1. BiFeMg2O6 (R3), (2-1-16) slab: r2SCAN (remark: may be polar) surface energy 1.1 J/m2
2. BiHgNa3 (R3m): r2SCAN+rVV10 net moment 0.0 μB/atom
3. CN3Ti4 (R-3m): r2SCAN lowest optical vibration at Γ 165 cm⁻¹, highest vibration at Γ, without the longitudinal shift 684 cm⁻¹
4. In3N4Y (Cm): Boltzmann equation in r2SCAN share of the lattice thermal conductivity that is tunnelling between modes at 300 K by the Boltzmann equation in r2SCAN 0.00 %, ratio of the best direction's lattice thermal conductivity to the worst's at 300 K by the Boltzmann equation in r2SCAN 1.40, lattice thermal conductivity in r2SCAN at 300 K in the worst direction 37.5 W/(m K), mean width of the phonons, as a share of their frequency, at 300 K by the Boltzmann equation in r2SCAN 0.30 %, mean lattice thermal conductivity at 300 K by the Boltzmann equation in r2SCAN 44.44 W/(m K)
5. ScGa2S4 (R-3m): r2SCAN phonon-limited resistivity at 300 K along the best direction in r2SCAN, with any correction for spin-orbit coupling 84.52 μΩ cm
6. K3O3Sm (Imma): a thermal average over PBEsol's bands (fitted to HSE06's) electrons' conductivity mass on HSE06's bands 0.581 mₑ
7. Ru2ScZr (Fm-3m): linear response in r2SCAN electron-phonon coupling λ 0.14
8. AlCl6Cr (C2): r2SCAN+U+rVV10 density 2.73 g/cm³, energy above competing phases -2 meV/atom
9. Ag2In3Sr (C2/m): r2SCAN plasma energy in r2SCAN 4.30 eV, resistivity at 300 K of a square wire 8 nm wide in r2SCAN 30.7 μΩ cm, phonon-limited resistivity at 77 K by Ziman's formula in r2SCAN 5.86 μΩ cm, Drude lifetime of the electrons at 300 K 10.0 fs, rise of the phonon-limited resistivity with temperature at 300 K in r2SCAN 0.341 % per K, ratio of the highest to the lowest resistivity by direction in r2SCAN 3.11
10. ErZn2 (Imma): linear response in r2SCAN electron-phonon coupling λ 0.43
11. hcp lithium metal: r2SCAN, from the Fermi surface mean plasma frequency 6.65 eV; vs measured: Li (Im-3m): plasma energy = 6.4 eV (Drude fit to optical data)
12. Br6CaCs2Tl (Fm-3m): r2SCAN+rVV10 theoretical least direct gap 0.35 eV
13. B1 hafnium nitride: r2SCAN shear modulus 166 GPa, Young's modulus 416 GPa; vs measured: shear modulus = 202 GPa (cubic), Young's modulus = 498 GPa (rock salt, orientation average from single-crystal elastic constants)
14. Bi3Se2 (R-3m): r2SCAN+rVV10 energy of formation -0.2 eV/atom
15. Cd3Te2S (Cc): HSE06 theoretical least direct gap 1.49 eV
16. BiGaO6Te (P312): HSE06 theoretical band gap 3.6 eV; vs measured: band gap = 3.49 eV (298 K, UV-vis diffuse reflectance)
17. rhombohedral K2O3Sn2: r2SCAN+rVV10 density 4.16 g/cm³, energy above competing phases 8 meV/atom, cohesive energy 4.10 eV/atom; vs measured: density = 3.98 g/cm³ (rhombohedral)
18. AlO5Ti2 (Cmcm): r2SCAN density 3.88 g/cm³, energy above competing phases 28 meV/atom, cohesive energy 6.65 eV/atom
19. MoOF3 (molybdenum oxytrifluoride) (P2_1/c): r2SCAN shear modulus 14 GPa, Young's modulus 32 GPa
20. La3B2N4 (Immm): isotropic Eliashberg theory in r2SCAN superconducting temperature by isotropic Eliashberg theory 0.0 K
21. Cd2Zn (Fm-3m), (311) slab: r2SCAN surface energy 0.7 J/m2
22. Na2CdS2 (Ibam): r2SCAN+rVV10 density 3.20 g/cm³, energy above competing phases 47 meV/atom, cohesive energy 3.01 eV/atom
23. CuMgO2 (Cmme): r2SCAN+U largest atomic moment 0.62 μB, magnetisation 0.00 T, lead of parallel spins over the best other order -101 meV per magnetic atom
24. MgB4 (magnesium tetraboride) (Pnma), (210) slab: LDA ionization energy 4.6 eV
25. C2Hf3In MAX phase: r2SCAN plasma energy in r2SCAN 3.73 eV, resistivity at 300 K of a square wire 8 nm wide in r2SCAN 25.6 μΩ cm, phonon-limited resistivity at 77 K by Ziman's formula 2.58 μΩ cm, Drude lifetime of the electrons at 300 K in r2SCAN 20.3 fs, rise of the phonon-limited resistivity with temperature at 300 K in r2SCAN 0.397 % per K, ratio of the highest to the lowest resistivity by direction in r2SCAN 5.36
26. CaGaP (Pnma): r2SCAN+rVV10 volume 21 Å³/atom
27. Cu2O14Sr9Zn4 (C2/m): r2SCAN energy of formation -2.4 eV/atom
28. Nb5Si3 (I4/mcm), (310) surface: r2SCAN surface energy 2.6 J/m2
29. N4WZn3 (Pmn2_1): Meep, on r2SCAN with the gap of HSE06 wire-grid extinction ratio at 365 nm 0.7 dB, wire-grid transmittance at 365 nm 96 %
30. rock-salt LaSe (Fm-3m): r2SCAN+rVV10 density 6.43 g/cm³, energy above competing phases -126 meV/atom, cohesive energy 5.72 eV/atom, states at Fermi level 0.62 per eV per atom; vs measured: cohesive energy = 1062 kJ/mol (extrapolated to 0 K from high temperature, Knudsen effusion mass spectrometry)
31. AgCuZnSnSe4 (I-4): HSE06 theoretical least direct gap 0.79 eV; vs measured: AgCuZnSnSe4 (alloy, I-4): band gap = 1.12 eV (film)
32. CaHg5In2 (I4/mmm), (114) surface: r2SCAN surface energy 0.4 J/m2